Calculated properties

Q: What does PBE0@PBE give for Ca1 O1 (under 8 GPa)?
A: The computed energy band gap is 6.34 eV.
As measured, Ca1 O1 (rocksalt, Fm-3m) at ambient pressure has a band gap of 6.9 eV.

Q: What does DFT-r2SCAN give for C1 Hf1 N2 Ti2 in P3m1?
A: The computed energy band gap is 0.00 eV.

Task: estimate the DFT-PBE result for MgZn2O3 in I4/mmm.
Answer: computed energy band gap 1.58 eV
In experiments on MgZn2O3 (alloy, P63mc), the band gap is 3.99 eV (film, optical transmission).

Task: estimate the PBE+D3 result for ordered Ga0.5Al0.5N in R-3m (-1% (11-20) biaxial strain).
Answer: computed energy band gap 2.32 eV

Task: estimate the GW (G0W0 from PBEsol) result for ordered Sc0.5In0.5N in P-4m2 (ε = +2.4% along [001], all other strain components zero).
Answer: computed energy band gap 2.01 eV

Q: What does GW (G0W0 from PBE) give for Bi2 Ca1 Mg2 in P-3m1?
A: The computed energy band gap is 1.11 eV.

Task: estimate the PBE0@PBE result for zinc-blende ZnS in F-43m (+1.6% biaxial strain in the (001) plane, other dimensions held).
Answer: computed energy band gap 3.97 eV
As measured, unstrained ZnS (zincblende, F-43m) has a band gap of 3.7 eV (300 K).

Task: estimate the GW (G0W0 from PBE) result for α-AlH3 (+2% (10-10) biaxial strain).
Answer: computed energy band gap 4.30 eV
Experimentally, unstrained AlH3 (R-3c) has an optical gap of 3.72 eV (powder, UV-vis diffuse reflectance absorption edge).